crystal  symmetry  case  functional  result  experimental value
In$_3$Ta  I4/mmm, no. 139  -  PET-OMat-S (machine-learned potential)  bulk modulus B 86 GPa  -
orthorhombic SnAg$_3$  -  +1.5% strain applied along the [010] axis  r2SCAN  V/N 19 Å^3/atom  unstrained SnAg3 (Pmmn): volume = 18.49 Å³/atom (diffraction)